First-principles data

With PBEsol, we obtain for beta-quartz GeO₂ an energy relative to the P63/mmc phase of -79.17 meV per atom.
Calculations on Zr₃Ge₃N₈ in R3 with SevenNet-0 (machine-learned potential) (remark: without LO-TO splitting) yield a highest optical phonon frequency at Γ of 758 cm⁻¹.
Calculations on SnSi₃O₈ in P4̄ with MACE-MPA-0 (machine-learned potential) yield an E_f of -2.58 eV atom⁻¹.
With PBEsol, we obtain for the scandium niobium carbide ScNbC₂ in R3̄m (-1% (112̄0) biaxial strain) a unit-cell edge length c of 15.62 angstrom, a mass per unit volume of 5.938 g cm⁻³, a ⟨d_NN⟩ of 2.215 angstrom, a minimum first-shell distance around Sc of 2.273 angstrom, a distance from scandium to the furthest atom in its first coordination sphere of 2.291 angstrom and a perpendicular strain ε_⊥ along the (112̄0) normal of 0.551 %.
With PBE, we obtain for the strontium niobium hafnium oxide Sr₃NbHf₂O₉ in P4/mmm (constrained to the Sr₃NbTi₂O₉ lattice) a ⟨d_NN⟩ of 2.153 angstrom and an average of the 6 shortest interatomic distances from the Hf site of 1.998 angstrom.
With PBE, we obtain for the barium titanium tin oxide Ba₃Ti₂SnO₉ in Amm2 (+1.6% [001] uniaxial strain) an E(ε) − E(0) of 1.569 meV per atom and a uniaxial stress (+ tensile, − compressive) of 2.470 GPa.
Calculations on Li₄Cd₂PbSn intermetallic in R3̄m with SevenNet-l3i5 (machine-learned potential) yield a lowest optical phonon frequency at Γ (imaginary shown as negative) of 15.90 cm⁻¹.
Calculations on the barium strontium hafnium oxide BaSrHf₂O₆ in P4/mmm with mBJ yield a calculated direct gap E_g,dir of 5.462 eV.
With SevenNet-l3i5 (machine-learned potential), we obtain for the platinum chromium oxide PtCrO₂ in C2/m (+1.5% [001] uniaxial strain) (remark: doubtful) an E(ε) − E(0) of 1.953 meV per atom and a uniaxial stress (+ tensile, − compressive) of 3.824 GPa.
Calculations on O3-type CrNaS₂ in R3̄m with PBE yield a volume per atom of 18.1 A^3/atom. In experiments on CrNaS2 (R-3m), the volume is 17.67 Å³/atom (4 K, diffraction).
Calculations on Cd₆S₅Se in P4̄m2 with PBE+D3(BJ) yield a Debye characteristic temperature from elastic data of 201.0 K.
With PBEsol, we obtain for a freestanding sheet of TiSTe (uniaxially strained in-plane by +0.75%, normal to a shortest lattice vector) an E_vac − E_F of 5.09 eV.
With PET-OMat-S (machine-learned potential), we obtain for the lanthanum lead tin sulfide La₂PbSnS₆ in P2₁/c (-3.6% [100] uniaxial strain) a volume per atom of 25.5 A^3/atom.
Calculations on TaLi₂SbO₆ in R3̄ with MACE-MPA-0+D3(BJ) (machine-learned potential) (remark: without LO-TO splitting) yield a highest optical phonon frequency at Γ of 832 cm⁻¹.
With PBE, we obtain for the tantalum nitride TaN in P6₃mc an elastic modulus C13 of 205.4 GPa, an elastic modulus C33 of 518.8 GPa, an elastic modulus C44 of 52.22 GPa, a Poisson's ratio (Voigt–Reuss–Hill average) of 0.370, a longitudinal acoustic velocity (polycrystalline average) of 5.272 km s⁻¹ and a transverse sound velocity v_t of the polycrystalline aggregate of 2.391 km s⁻¹.
Calculations on TaK₂SbO₆ in P4/mmm (+2% [110] uniaxial strain) with PBEsol yield a volume per atom of 12.8 A^3/atom.
With HSE06, we obtain for WVNbHfO₈ in Pmmm a magnetic moment per atom of 0.27 μ_B/atom.
With PBE, we obtain for Cu3Ti-type SnCu₃ (-1.2% (001) biaxial strain) a calculated band gap of 0.00 eV. Experiment gives unstrained SnCu3 (phase not stated) a band gap of 0 eV (a metal, no gap).
With PBE, we obtain for a freestanding sheet of lead iodide PbI₂ a lowest optical phonon frequency at Γ (imaginary shown as negative) of 53.66 cm⁻¹.
Calculations on Ga₂CS in R3m with PET-MAD-S 1.6 (machine-learned potential) yield a lowest optical phonon frequency at Γ (imaginary shown as negative) of 108.2 cm⁻¹.
Calculations on the lanthanum yttrium oxide La₅YO₉ in R3 with PBEsol yield an E_f of -3.53 eV atom⁻¹.
With PET-OMAD-S (machine-learned potential), we obtain for Sr₄IBr₇ in Cm a bulk modulus K of 14 GPa.
With AM05, we obtain for BiCs₃SbBr₉ in P3m1 (sheared by +2.25% between the [112̄0] and [11̄00] axes) a directionally averaged hole effective mass (harmonic mean) of 0.985 m₀.
With LDA, we obtain for hcp Ag (-1% [0001] uniaxial strain) a lowest optical phonon frequency at Γ (imaginary shown as negative) of 79.24 cm⁻¹.
With PBE+D3(BJ), we obtain for the tungsten molybdenum telluride WMoTe₄ in P6̄m2 (remark: doubtful) a directionally averaged hole effective mass (harmonic mean) of 1.383 m₀.
Calculations on Al₂Mo intermetallic in P3̄m1 with r2SCAN (remark: doubtful: it includes the strain energy of another functional's geometry) yield an E_f of -0.18 eV atom⁻¹.
Calculations on Mo₂S₃Se in P2₁/m with rev-vdW-DF2 yield a volume per atom of 18.9 A^3/atom.
Calculations on Sr2TiHfO6 in P4/mmm with PBEsol (remark: doubtful) yield a directionally averaged hole effective mass (harmonic mean) of 1.305 m₀.
Calculations on La2PbHfO6 in R-3 (at 1.5 GPa) with PET-OMat-S (machine-learned potential) yield a volume per atom of 16.3 A^3/atom.
With PBE, we obtain for L12 SnPt₃ (remark: without LO-TO splitting) a highest optical phonon frequency at Γ of 164 cm⁻¹.
Calculations on Ti3CN2 in Cmcm with PET-OMat-S (machine-learned potential) yield a bulk modulus K of 252 GPa.
With PBEsol, we obtain for α-MnTe in P6₃/mmc a largest local magnetic moment (spin contribution) of 4.252 μ_B. Measurements on it find an ordered moment of 5 μB (NiAs type, for Mn).